DFT results

At the HSE06 hybrid DFT level, BaGa2SnS6 [P1] shows a theoretical energy band gap of 3.35 eV. Experiment gives PdMgGd (P-62m) a volume of 21.88 Å³/atom (diffraction). At the DFT (PBE) level, PdMgGd [P-62m] shows a cell volume per atom of 22.4 Å3/atom. According to an independent-particle absorption spectrum (r2SCAN, shifted to HSE06's gap), Lu2TaO8As [I-4] (gap: HSE06, wavelength: 589, thickness: 500) has a theoretical blueshift of the optical absorption onset from the electronic band gap of 0.14 eV, a real refractive index (589 nm) of 2.02 and a birefringence at 589 nm of 0.073. At the r2SCAN+rVV10 level, SnCuRb3O5 [P21/m] shows a theoretical energy band gap of 1.56 eV. In experiments on AlCl3 (C2/m), the density is 2.44 g/cm³ (288 to 298 K). At the r2SCAN+D4 level, aluminum chloride (AlCl3) [C2/m] shows a mass density of 2.47 g/cm^3 and an energy relative to competing phases of -326 meV atom⁻¹. At the r2SCAN+rVV10 level, ScMgCsTeSe2 [Cmcm] shows a magnetic moment per atom of 0.00 μ_B/atom. According to DFT (PBE), BaPbB2O6 [R-3] has a mass density of 5.40 g/cm^3, an energy relative to competing phases of -5 meV atom⁻¹ and a cohesive energy (E_coh) of 5.74 eV/atom. According to r2SCAN meta-GGA, MnMg6O8 [Fm-3m] has a cell volume per atom of 9.8 Å3/atom.